{"compound": "AgMnF6", "space_group": "P-1, No. 2", "method": "DFT (PBE)", "volume per atom [Å3/atom]": 14.1}
{"compound": "RbCuH2", "space_group": "C2/c", "method": "DFT (r2SCAN)", "volume per atom [Å3/atom]": 17.4}
{"compound": "Ba5Au6P6", "space_group": "P-31m, No. 162", "method": "DFT (r2SCAN)", "volume per atom [Å3/atom]": 26.8}
{"compound": "ReFeP", "space_group": "Pnma, No. 62", "method": "DFT (r2SCAN)", "volume per atom [Å3/atom]": 13.6}
{"compound": "Li3LaSb2", "space_group": "P-3m1, No. 164", "method": "DFT (r2SCAN)", "volume per atom [Å3/atom]": 23.2}
{"compound": "cubic tin dioxide", "space_group": "Pa-3, No. 205", "method": "r²SCAN+rVV10", "volume per atom [Å3/atom]": 11.0, "lab value": "SnO2 (P42/mnm): volume = 11.97 Å³/atom (diffraction)"}
{"compound": "VWMo", "space_group": "Fmm2", "method": "DFT (r2SCAN)", "volume per atom [Å3/atom]": 14.9}
{"compound": "Ni3BP", "space_group": "Pnma, No. 62", "method": "DFT (r2SCAN)", "volume per atom [Å3/atom]": 10.0}
{"compound": "HgVCl4", "space_group": "Imma", "method": "PBE+U", "volume per atom [Å3/atom]": 27.3}
{"compound": "AlPO4", "space_group": "P63mc", "method": "DFT (PBE)", "volume per atom [Å3/atom]": 18.0, "lab value": "AlPO4 (P3221): volume = 12.88 Å³/atom (298 K, diffraction)"}
{"compound": "OsSb2Te", "space_group": "P-1, No. 2", "method": "r²SCAN+rVV10", "volume per atom [Å3/atom]": 25.3}
{"compound": "FeAlO2(OH)2", "space_group": "Pm, No. 6", "method": "DFT (r2SCAN)", "volume per atom [Å3/atom]": 7.8}
{"compound": "PdGeS", "space_group": "Cc, No. 9", "method": "r²SCAN+rVV10", "volume per atom [Å3/atom]": 18.2}
{"compound": "BaZn2F6", "space_group": "P6_3/mcm, No. 193", "method": "DFT (r2SCAN)", "volume per atom [Å3/atom]": 15.4}
{"compound": "HfTa2Ir2B2", "space_group": "Cmmm, No. 65", "method": "DFT (r2SCAN)", "volume per atom [Å3/atom]": 13.4}
{"compound": "KBaTa2O6", "space_group": "P4/mmm", "method": "DFT (r2SCAN)", "volume per atom [Å3/atom]": 13.2}
{"compound": "Lu4B2O9", "space_group": "P2_1/c, No. 14", "method": "DFT (r2SCAN)", "volume per atom [Å3/atom]": 11.3}
{"compound": "Cs4NaCl3", "space_group": "Pm-3m, No. 221", "method": "r²SCAN+rVV10", "volume per atom [Å3/atom]": 47.2}
{"compound": "cobalt dioxide", "space_group": "P-31m, No. 162", "method": "r²SCAN+rVV10", "volume per atom [Å3/atom]": 8.3, "lab value": "CoO2 (Cm): volume = 10.12 Å³/atom (diffraction)"}
{"compound": "LaFe4Si3O12", "space_group": "R-3", "method": "r²SCAN+U", "volume per atom [Å3/atom]": 9.4}
{"compound": "LiAg2TaO4", "space_group": "C2/c, No. 15", "method": "DFT (PBE)", "volume per atom [Å3/atom]": 13.3}
{"compound": "AgCoF5", "space_group": "C2/c, No. 15", "method": "DFT (r2SCAN)", "volume per atom [Å3/atom]": 13.7, "lab value": "volume = 13.41 Å³/atom (293 K, diffraction)"}
{"compound": "LaPtH5", "space_group": "Amm2, No. 38", "method": "DFT (r2SCAN)", "volume per atom [Å3/atom]": 10.7}
{"compound": "beta1-K2ThF6", "method": "r²SCAN+rVV10", "volume per atom [Å3/atom]": 15.5}